DFT results

* AsP3Sn2Zn2 (No. 5): HSE06@PBE theoretical smallest direct gap 1.380 eV
* L12 MnPd3 (No. 221): MACE-MPA-0 (machine-learned potential) bulk modulus 141 GPa
* C2Ge3Si4Sn (No. 8): WC (remark: doubtful: it includes the strain energy of another functional's geometry) formation energy 0.26 eV/atom
* HfMoN2 (No. 187), +1.6% uniaxial deformation along [1-100]: LDA theoretical band gap 0.00 eV
* NbMo2WS8 (P-6m2): PBE+D3(BJ) volume 17.6 Å³/atom
* S4TaW, two-dimensional structure: GGA-PBE density of states within about 0.2 eV of the Fermi level 0.401 states/eV per atom
* HgPt2Te3 (No. 164): MACE-MPA-0 (machine-learned potential) volume 26.2 Å³/atom
* orthorhombic rhodium germanide: PET-OMAD-S (machine-learned potential) volume 14.8 Å³/atom [lab value: volume = 15.01 Å³/atom (diffraction)]